1. AuGaCl4 [Cmmm, orthorhombic]: PBE+D3(BJ) mass per unit volume 4.735 g/cm³, average nearest-neighbor distance ⟨d_NN⟩ 2.430 angstrom, cell parameter a 8.394 angstrom, b-axis lattice constant 9.428 angstrom, unit cell dimension c 3.620 angstrom, average Cl-site bond length (first coordination sphere) 2.422 angstrom
2. Ti [Im-3m, cubic]: PBEsol mass per unit volume 4.818 g/cm³, average nearest-neighbor distance ⟨d_NN⟩ 2.778 angstrom, cell parameter a 3.207 angstrom, average distance from the Ti site to its 8 nearest neighbors 2.778 angstrom [observed: density 4.32 g/cm³ (β, high-temperature phase, measurement temperature unclear), a = 3.33 Å (β (bcc), high-temperature phase)]
3. Ba2TiTe4 [I4/mmm, tetragonal]: PBEsol mass per unit volume 5.734 g/cm³, average nearest-neighbor distance ⟨d_NN⟩ 2.908 angstrom, cell parameter a 5.266 angstrom, unit cell dimension c 17.40 angstrom, average distance from the Ti site to its 6 nearest neighbors 2.708 angstrom
4. MoReTe4 [P-6m2]: rev-vdW-DF2 mass per unit volume 8.606 g/cm³, average nearest-neighbor distance ⟨d_NN⟩ 2.719 angstrom, cell parameter a 3.587 angstrom, unit cell dimension c 13.72 angstrom, average distance from the Mo site to its 6 nearest neighbors 2.742 angstrom
5. CaSnSe2 [R-3m]: PBE mass per unit volume 4.763 g/cm³, average nearest-neighbor distance ⟨d_NN⟩ 3.006 angstrom, cell parameter a 4.259 angstrom, unit cell dimension c 21.09 angstrom, average distance from the Ca site to its 6 nearest neighbors 2.989 angstrom
6. AuScAsCl [P3m1, trigonal]: rev-vdW-DF2 mass per unit volume 5.849 g/cm³, average nearest-neighbor distance ⟨d_NN⟩ 2.578 angstrom, cell parameter a 4.151 angstrom, unit cell dimension c 6.702 angstrom, average distance from the Sc site to its 4 nearest neighbors 2.675 angstrom
7. ZrTaNb2N4 [R-3m, rhombohedral]: PBEsol mass per unit volume 9.879 g/cm³, average nearest-neighbor distance ⟨d_NN⟩ 2.193 angstrom, cell parameter a 3.127 angstrom, unit cell dimension c 30.61 angstrom, average distance from the Zr site to its 6 nearest neighbors 2.248 angstrom
8. rock-salt HfN [Fm-3m]: PBEsol mass per unit volume 13.97 g/cm³, cell parameter a 4.507 angstrom, average distance from the Hf site to its 6 nearest neighbors 2.253 angstrom [observed: density 13840 kg/m³, a = 4.518 Å (fcc)]
9. CuFeOTe [P4/nmm, tetragonal]: rev-vdW-DF2 mass per unit volume 6.080 g/cm³, average nearest-neighbor distance ⟨d_NN⟩ 2.287 angstrom, cell parameter a 3.879 angstrom, unit cell dimension c 9.547 angstrom, average distance from the Te site to its 4 nearest neighbors 2.622 angstrom
10. HfTi2TaO8 [Pmmm, orthorhombic]: PBE mass per unit volume 6.938 g/cm³, average nearest-neighbor distance ⟨d_NN⟩ 2.014 angstrom, cell parameter a 3.070 angstrom, b-axis lattice constant 6.725 angstrom, unit cell dimension c 6.762 angstrom, average distance from the Ta site to its 6 nearest neighbors 2.018 angstrom
11. CdMg2O3 [Cm, monoclinic]: PBE mass per unit volume 4.218 g/cm³, average nearest-neighbor distance ⟨d_NN⟩ 2.024 angstrom, cell parameter a 12.44 angstrom, b-axis lattice constant 3.389 angstrom, unit cell dimension c 8.075 angstrom, interaxial angle β in the conventional cell 104.7 °
12. Co2PtNi [Pmmm, orthorhombic]: PBEsol mass per unit volume 13.16 g/cm³, average nearest-neighbor distance ⟨d_NN⟩ 2.431 angstrom, cell parameter a 2.577 angstrom, b-axis lattice constant 3.583 angstrom, unit cell dimension c 5.077 angstrom, average distance from the Ni site to its 12 nearest neighbors 2.518 angstrom
13. MnFe3Pd4 [I4/mmm, tetragonal]: PBE mass per unit volume 9.548 g/cm³, average nearest-neighbor distance ⟨d_NN⟩ 2.695 angstrom, cell parameter a 5.491 angstrom, unit cell dimension c 7.478 angstrom, average distance from the Pd site to its 12 nearest neighbors 2.712 angstrom
14. ZrGe2SiS8 [C2/m, monoclinic]: LDA mass per unit volume 3.900 g/cm³, average nearest-neighbor distance ⟨d_NN⟩ 2.315 angstrom, cell parameter a 11.09 angstrom, b-axis lattice constant 7.307 angstrom, unit cell dimension c 5.475 angstrom, interaxial angle β in the conventional cell 90.80 °
15. In8Te2Se3S3 [P3m1, trigonal]: PBE+D3(BJ) (remark: doubtful) mass per unit volume 5.313 g/cm³
16. WAl3N4 [P-6m2, hexagonal]: PBE mass per unit volume 7.277 g/cm³, average nearest-neighbor distance ⟨d_NN⟩ 2.064 angstrom, cell parameter a 2.847 angstrom, unit cell dimension c 10.43 angstrom, average distance from the Al site to its 6 nearest neighbors 2.052 angstrom
17. MnRu2Al [I4/mmm]: PBEsol mass per unit volume 9.181 g/cm³, average nearest-neighbor distance ⟨d_NN⟩ 2.555 angstrom, cell parameter a 4.175 angstrom, unit cell dimension c 5.896 angstrom, average distance from the Ru site to its 8 nearest neighbors 2.555 angstrom
18. CdS [P63/mmc]: PBE mass per unit volume 5.673 g/cm³, average nearest-neighbor distance ⟨d_NN⟩ 2.766 angstrom, cell parameter a 3.881 angstrom, unit cell dimension c 6.483 angstrom, minimum distance from Cd to any other atom 2.766 angstrom [observed: CdS (greenockite, P63mc): density 4.9 g/cm³ (298 K)]
19. Li2AlBZrO6 [R3m, rhombohedral]: PBE mass per unit volume 2.697 g/cm³, average nearest-neighbor distance ⟨d_NN⟩ 1.726 angstrom, cell parameter a 5.521 angstrom, average Li-site bond length (first coordination sphere) 2.943 angstrom
20. GeSc2Se2Te2 [Imm2, orthorhombic]: PBEsol mass per unit volume 5.388 g/cm³, average nearest-neighbor distance ⟨d_NN⟩ 2.692 angstrom, cell parameter a 5.561 angstrom, b-axis lattice constant 5.715 angstrom, unit cell dimension c 11.17 angstrom, average distance from the Sc site to its 6 nearest neighbors 2.802 angstrom
21. CuGaS2 [P-6m2]: PBE+D3(BJ) mass per unit volume 4.080 g/cm³, average nearest-neighbor distance ⟨d_NN⟩ 2.258 angstrom, cell parameter a 3.694 angstrom, unit cell dimension c 13.60 angstrom, average distance from the Cu site to its 4 nearest neighbors 2.272 angstrom [observed: CuGaS2 (chalcopyrite, I-42d): density 4.35 g/cm³]
22. MgCd2O3 [P3m1, trigonal]: PBE mass per unit volume 5.385 g/cm³, average nearest-neighbor distance ⟨d_NN⟩ 2.102 angstrom, cell parameter a 3.481 angstrom, unit cell dimension c 8.732 angstrom, average distance from the Cd site to its 4 nearest neighbors 2.202 angstrom
23. ScBN2 [P-3m1, trigonal]: rev-vdW-DF2 mass per unit volume 3.515 g/cm³, average nearest-neighbor distance ⟨d_NN⟩ 1.843 angstrom, cell parameter a 2.934 angstrom, unit cell dimension c 10.62 angstrom, average distance from the Sc site to its 3 nearest neighbors 1.929 angstrom
24. In4N3P [P3m1]: PBEsol mass per unit volume 6.273 g/cm³, average nearest-neighbor distance ⟨d_NN⟩ 2.203 angstrom, cell parameter a 3.660 angstrom, unit cell dimension c 12.15 angstrom, average In-site bond length (first coordination sphere) 2.193 angstrom
25. rocksalt CdSe: PBE mass per unit volume 6.755 g/cm³, average nearest-neighbor distance ⟨d_NN⟩ 2.865 angstrom, cell parameter a 5.731 angstrom, average distance from the Se site to its 6 nearest neighbors 2.865 angstrom [observed: CdSe (cadmoselite, wurtzite type, P63mc): density 5.66 g/cm³ (X-ray density)]
26. SiO2 [P213], -1.2% uniaxial strain along [110]: PBEsol mass per unit volume 2.195 g/cm³, average nearest-neighbor distance ⟨d_NN⟩ 1.615 angstrom, shortest O–neighbor distance in the first coordination shell 1.607 angstrom, distance from oxygen to the furthest atom in its first coordination sphere 1.621 angstrom, ⟨ε_⊥⟩ -0.193 % [observed: unstrained SiO2 (amorphous): density 2.27 g/cm³ (300 K)]
27. Co3Ge2 [P-6m2]: PBEsol mass per unit volume 8.584 g/cm³, average nearest-neighbor distance ⟨d_NN⟩ 2.304 angstrom, cell parameter a 3.873 angstrom, unit cell dimension c 4.796 angstrom, average distance from the Co site to its 11 nearest neighbors 2.491 angstrom
28. SnGe [Fm-3m]: PBE mass per unit volume 6.525 g/cm³, average nearest-neighbor distance ⟨d_NN⟩ 2.898 angstrom, cell parameter a 5.797 angstrom, average distance from the Ge site to its 6 nearest neighbors 2.898 angstrom
29. stannite-type Cu2HgSnSe4: PBEsol mass per unit volume 6.557 g/cm³, average nearest-neighbor distance ⟨d_NN⟩ 2.449 angstrom, cell parameter a 5.816 angstrom, unit cell dimension c 11.41 angstrom, average distance from the Hg site to its 4 nearest neighbors 2.662 angstrom [observed: density 6.531 g/cm³ (stannite, 300 K, X-ray), a = 5.829 Å (powder X-ray diffraction)]
30. HVO2 [Cmcm, orthorhombic]: r2SCAN mass per unit volume 4.054 g/cm³, average nearest-neighbor distance ⟨d_NN⟩ 1.613 angstrom, cell parameter a 2.940 angstrom, b-axis lattice constant 11.75 angstrom, unit cell dimension c 3.980 angstrom, average distance from the V site to its 6 nearest neighbors 2.018 angstrom [observed: HVO2 (montroseite, Pnma): density 4 g/cm³]
31. LuNbO4 [P2/c, monoclinic]: PBEsol mass per unit volume 7.870 g/cm³, average nearest-neighbor distance ⟨d_NN⟩ 1.960 angstrom, cell parameter a 5.044 angstrom, b-axis lattice constant 5.337 angstrom, unit cell dimension c 5.229 angstrom, interaxial angle β in the conventional cell 95.77 °
32. CuPt7 [Fm-3m, cubic]: PBEsol mass per unit volume 20.32 g/cm³, average nearest-neighbor distance ⟨d_NN⟩ 2.744 angstrom, cell parameter a 7.760 angstrom, average distance from the Cu site to its 12 nearest neighbors 2.744 angstrom [observed: density 19.958 g/cm³ (kitagohaite, Ca7Ge type, calculated from X-ray cell), a = 7.789 Å (diffraction)]